{"compound": "Y4Te3SeS3", "space_group": "C2", "method": "LDA", "remark": "doubtful: it includes the strain energy of another functional's geometry", "formation energy [eV per atom]": -1.75}
{"compound": "potassium thallium indium bromide (K2TlInBr4)", "space_group": "P2/m", "method": "MACE-MPA-0 (machine-learned potential)", "lowest Γ-point phonon frequency excluding acoustic modes (imaginary reported as negative) [1/cm]": 22.03}
{"compound": "CGe2Si5", "space_group": "P3m1", "method": "GFN1-xTB (tight binding)", "remark": "without LO-TO splitting", "top zone-centre optical mode [1/cm]": 504}
{"compound": "wurtzite CdSe", "system": "external pressure of 4 GPa", "method": "PBEsol+D3", "average volume per atom [A^3/atom]": 26.0, "measured": "CdSe (P63mc) at ambient pressure: volume 28.05 Å³/atom (diffraction)"}
{"compound": "TeSbBr", "space_group": "P3m1", "method": "PET-OMat-S+D3(BJ) (machine-learned potential)", "formation energy [eV per atom]": -0.48}
{"compound": "2H-SnS2", "space_group": "P-3m1", "system": "-3% uniaxial strain along [1-100]", "method": "optPBE-vdW", "average volume per atom [A^3/atom]": 23.9}
{"compound": "magnesium indium phosphide (MgInP)", "space_group": "P3m1", "method": "PET-OMat-S (machine-learned potential)", "formation energy [eV per atom]": -0.24}
{"compound": "ordered Mg0.25Zn0.75Te0.5S0.25Se0.25", "space_group": "Amm2", "method": "AK13", "me* [mₑ]": 0.23}